DFT results

Task: estimate the MACE-MPA-0 (machine-learned potential) result for anti-Ruddlesden-Popper Sr₄Sb₂O.
Answer: bulk modulus 41 GPa

Task: estimate the MACE-MPA-0+D3(BJ) (machine-learned potential) result for Na₃Cl₂I in P6̄m2, #187.
Answer: energy of formation -1.80 eV per atom

Q: What does CHGNet 0.3.0 (machine-learned potential) give for SrCaZrPtO₆ in Pmmm, #47 (remark: without LO-TO splitting)?
A: The top optical phonon is 778 cm⁻¹.

Q: What does HSE06@PBE give for CdSb₂ in Pna2₁, #33?
A: The calculated smallest direct gap is 0.981 eV.

Measurements on GeO2 (P42/mnm) find a band gap of 4.68 eV (rutile).
Q: What does HSE06@PBE give for tetragonal germanium dioxide?
A: The calculated smallest direct gap is 2.953 eV.

Q: What does BLYP give for CaRu₂ZrO₆ in R32, #155?
A: The density of states within about 0.2 eV of the Fermi level is 0.527 states/eV per atom, the spin polarisation near the Fermi level is -53.75 % and the largest spin moment on one atom is 0.697 μB.

When unstrained PtFe (P4/mmm) is measured, the net moment is 1.7 μB/atom.
Task: estimate the r²SCAN result for L10-ordered PtFe (ε_biax = -4.5% in the (110) plane) (remark: not the ground state).
Answer: net moment 0.00 μB per atom

Q: What does PET-OMat-S (machine-learned potential) give for HfZrO4 in I41/a (+3% biaxial strain in the (001) plane)?
A: The volume is 12.0 Å³ per atom.

Experimentally, ZrTiO4 (alloy, Pbcn) has a band gap of 3.65 eV (diffuse reflectance at room temperature).
Task: estimate the DFT-LDA result for zirconium titanate (ZrTiO₄) in C2/m, #12.
Answer: calculated smallest direct gap 3.327 eV

Task: estimate the HSEsol result for Ba₄FeNiO₈ in Pc, #7 (ε_biax = +2.25% in the (001) plane).
Answer: net moment 0.43 μB per atom

Task: estimate the PET-OMat-S (machine-learned potential) result for Pb₃ZrNb₂O₉ in P4/mmm, #123 (ε_biax = -1% in the (001) plane).
Answer: volume 14.0 Å³ per atom

Task: estimate the r²SCAN result for Al5P2As3 in R3m (+0.5% biaxial strain in the (0001) plane).
Answer: volume 22.0 Å³ per atom

Q: What does GW (G₀W₀@PBE) give for CdZnS₂ in P4̄m2, #115 (-3% axial strain in the [100] direction)?
A: The calculated smallest direct gap is 2.107 eV.

Task: estimate the GGA-PBE result for Ru₂RhNiAl₄ in R3̄m, #166 (-2% axial strain in the [0001] direction).
Answer: volume 13.0 Å³ per atom

Q: What does GGA-PBE give for an ultrathin sheet of ZrSnSe₄ (in the VSnSe₄ lattice)?
A: The mean distance to the nearest neighbour is 2.677 Å, the height between the outermost atoms is 3.334 Å and the mean distance from the Zr site to its 6 nearest neighbours is 2.686 Å.

Task: estimate the r2SCAN+rVV10 result for ZrGeSi₂O₈ in P3m1, #156.
Answer: calculated band gap 4.65 eV

Q: What does HSE give for ZrSiC2 in P3m1 (-2% biaxial strain in the (0001) plane)?
A: The calculated band gap is 1.17 eV.

Q: What does AM05 give for Bi₃As in Cm, #8 (remark: doubtful)?
A: The density of states within about 0.2 eV of the Fermi level is 0.071 states/eV per atom.

Task: estimate the r²SCAN result for Ti₂CN in R3̄m, #166 (applied [0001]–[112̄0] shear of +4.5%).
Answer: density of states within about 0.2 eV of the Fermi level 0.318 states/eV per atom, mean Fermi velocity 6.164 10⁵ m/s, energy relative to the unstrained cell 13.28 meV/atom and shear stress 9.497 GPa

Q: What does GGA-PBEsol give for PtCoOSe in R3m, #160 (remark: doubtful)?
A: The density of states within about 0.2 eV of the Fermi level is 0.498 states/eV per atom and the mean Fermi velocity is 2.803 10⁵ m/s.

Task: estimate the MACE-MPA-0 (machine-learned potential) result for WMoAl10 in P312.
Answer: shear modulus (Hill average) 79.32 GPa, Young's modulus (Hill average) 201.6 GPa, elastic constant C11 243.1 GPa, elastic constant C12 90.67 GPa, elastic constant C13 90.87 GPa and elastic constant C33 290.7 GPa

Task: estimate the GGA-PBEsol result for Rb₂NaSbCl₆ in Fm3̄m, #225.
Answer: hole mass (harmonic mean over directions) 2.066 m_e

Q: What does PET-OMat-S (machine-learned potential) give for Ni₂PAs in Amm2, #38 (+4.5% axial strain in the [010] direction)?
A: The energy relative to the unstrained cell is 11.03 meV/atom and the uniaxial stress, positive in tension is 6.153 GPa.

Task: estimate the revPBE result for BaSrNbTiO₆ in P4mm, #99 (ε_biax = +1.2% in the (001) plane).
Answer: density of states within about 0.2 eV of the Fermi level 0.206 states/eV per atom